According to GGA-PBE, Mg3P2 (space group Pn-3m) (+1.5% biaxial strain in the (111) plane) (remark: without LO-TO splitting) has a highest phonon wavenumber at q = 0 (without LO–TO splitting) of 370 cm-1. According to GGA-PBEsol, LiInO2 (space group P41212) (remark: without LO-TO splitting) has a highest phonon wavenumber at q = 0 (without LO–TO splitting) of 622 cm-1. According to MACE-MPA-0 (machine-learned potential), YAg (space group Pm-3m) (remark: without LO-TO splitting) has a highest phonon wavenumber at q = 0 (without LO–TO splitting) of 112 cm-1. According to PET-MAD-S 1.6 (machine-learned potential), VW2Ge3Si3 (space group Cm) (remark: without LO-TO splitting) has a highest phonon wavenumber at q = 0 (without LO–TO splitting) of 418 cm-1. At the PET-OMat-S (machine-learned potential) level, MgCd2ZnS4 (space group Cm) (remark: without LO-TO splitting) shows a highest phonon wavenumber at q = 0 (without LO–TO splitting) of 332 cm-1. At the SevenNet-0 (machine-learned potential) level, Sn2SSeTe2 (space group C2/m) (remark: without LO-TO splitting) shows a highest phonon wavenumber at q = 0 (without LO–TO splitting) of 226 cm-1. According to GGA-PBE, Ir2Pd (space group I4/mmm) (-3% [001] uniaxial strain) (remark: without LO-TO splitting) has a highest phonon wavenumber at q = 0 (without LO–TO splitting) of 198 cm-1. According to GGA-PBE, ordered LiCl0.75Br0.25 (space group Cmmm) (-1% [100] uniaxial strain) (remark: without LO-TO splitting) has a highest phonon wavenumber at q = 0 (without LO–TO splitting) of 398 cm-1. According to PET-MAD-S 1.6 (machine-learned potential), ordered Ti0.8Zr0.2N (space group Immm) (remark: without LO-TO splitting) has a highest phonon wavenumber at q = 0 (without LO–TO splitting) of 586 cm-1. According to MACE-MPA-0 (machine-learned potential), L10 TiAl (-2% [100] uniaxial strain) (remark: without LO-TO splitting) has a highest phonon wavenumber at q = 0 (without LO–TO splitting) of 267 cm-1. According to PET-OMAD-S+D3(BJ) (machine-learned potential), wurtzite AlAs (space group P63mc) (remark: without LO-TO splitting) has a highest phonon wavenumber at q = 0 (without LO–TO splitting) of 365 cm-1. In the lab, AlAs (zinc blende, F-43m) shows a highest zone-centre phonon of 363 cm⁻¹ (Raman). According to GGA-PBEsol, a nanosheet of ordered Hf0.75Ti0.25S2 (biaxial in-plane strain ε = +1%) (remark: without LO-TO splitting) has a highest phonon wavenumber at q = 0 (without LO–TO splitting) of 341 cm-1. According to DFT-LDA, NbS2 (space group P-3m1) (remark: without LO-TO splitting) has a highest phonon wavenumber at q = 0 (without LO–TO splitting) of 406 cm-1. When NbS2 (3-layer polytype, R3m) is measured, the highest zone-centre phonon is 450 cm⁻¹ (Raman spectroscopy). According to DFT-LDA, In2GaAlO6 (space group P-6m2) (P = 2 GPa) (remark: without LO-TO splitting) has a highest phonon wavenumber at q = 0 (without LO–TO splitting) of 748 cm-1. According to GFN1-xTB (tight binding), ordered Ga0.75Al0.25As (space group Pmm2) (remark: without LO-TO splitting) has a highest phonon wavenumber at q = 0 (without LO–TO splitting) of 328 cm-1. At the MACE-MPA-0 (machine-learned potential) level, ordered CdS0.5Se0.5 (space group P4/mmm) (+1.6% [001] uniaxial strain) (remark: without LO-TO splitting) shows a highest phonon wavenumber at q = 0 (without LO–TO splitting) of 173 cm-1. At the GGA-PBE level, AlB2-type MgB2 (space group P6/mmm) (remark: without LO-TO splitting) shows a highest phonon wavenumber at q = 0 (without LO–TO splitting) of 689 cm-1. At the MACE-MPA-0 (machine-learned potential) level, AuAg3Sn4 (space group C2/m) (remark: without LO-TO splitting) shows a highest phonon wavenumber at q = 0 (without LO–TO splitting) of 155 cm-1. According to GGA-PBE, Co2HgCd (space group Fm-3m) (remark: not the ground state; without LO-TO splitting) has a highest phonon wavenumber at q = 0 (without LO–TO splitting) of 189 cm-1. At the DFT-LDA level, NiSi (space group Pmmn) (-1.5% uniaxial strain along [100]) (remark: without LO-TO splitting) shows a highest phonon wavenumber at q = 0 (without LO–TO splitting) of 428 cm-1. Measurements on NiSi (Pnma) find a highest zone-centre phonon of 398 cm⁻¹ (film, Raman scattering at room temperature). At the SevenNet-l3i5 (machine-learned potential) level, 3C-SiC (+1.5% [110] uniaxial strain) (remark: without LO-TO splitting) shows a highest phonon wavenumber at q = 0 (without LO–TO splitting) of 692 cm-1. As measured, unstrained SiC (3C (zinc blende), F-43m) has a highest zone-centre phonon of 797.5 cm⁻¹ (292 K, FTIR reflectance). According to GGA-PBEsol, Pb2MgSe2Te (space group P-3m1) (+0.8% [0001] uniaxial strain) (remark: without LO-TO splitting) has a highest phonon wavenumber at q = 0 (without LO–TO splitting) of 212 cm-1. At the rigid-ion Morse (force field) level, CaZrO3 (space group P3m1) (remark: without LO-TO splitting) shows a highest phonon wavenumber at q = 0 (without LO–TO splitting) of 757 cm-1. At the PET-OMAD-S+D3(BJ) (machine-learned potential) level, beta-InSe (space group P63/mmc) (-3% biaxial strain in the (0001) plane) (remark: without LO-TO splitting) shows a highest phonon wavenumber at q = 0 (without LO–TO splitting) of 244 cm-1. When unstrained InSe (P63/mmc) is measured, the highest zone-centre phonon is 226.7 cm⁻¹ (single crystal, Raman). At the GGA-PBEsol level, CsPbBr3 (space group I4/mcm) (remark: without LO-TO splitting) shows a highest phonon wavenumber at q = 0 (without LO–TO splitting) of 155 cm-1. At the PET-MAD-S 1.6 (machine-learned potential) level, InGa3Al2P6 (space group Cm) (remark: without LO-TO splitting) shows a highest phonon wavenumber at q = 0 (without LO–TO splitting) of 445 cm-1. At the GGA-PBEsol level, HgBe3S3Se (space group P3m1) (remark: without LO-TO splitting) shows a highest phonon wavenumber at q = 0 (without LO–TO splitting) of 633 cm-1. According to PET-OMat-S (machine-learned potential), NbAl5 (space group R-3c) (remark: without LO-TO splitting) has a highest phonon wavenumber at q = 0 (without LO–TO splitting) of 361 cm-1. According to DFT-LDA, rock salt TaC (space group Fm-3m) (remark: without LO-TO splitting) has a highest phonon wavenumber at q = 0 (without LO–TO splitting) of 572 cm-1. According to PET-OMat-S+D3(BJ) (machine-learned potential), GaB3N2P2 (space group Imm2) (remark: without LO-TO splitting) has a highest phonon wavenumber at q = 0 (without LO–TO splitting) of 1166 cm-1. At the MACE-MPA-0 (machine-learned potential) level, ScYAl2O6 (space group R3) (remark: without LO-TO splitting) shows a highest phonon wavenumber at q = 0 (without LO–TO splitting) of 675 cm-1. According to DFT-LDA, lonsdaleite Ge (remark: doubtful: the k-mesh, or the interpolation on it, may be too coarse; without LO-TO splitting) has a highest phonon wavenumber at q = 0 (without LO–TO splitting) of 300 cm-1. Experimentally, it has a highest zone-centre phonon of 299 cm⁻¹ (4-layer polytype, powder, Raman).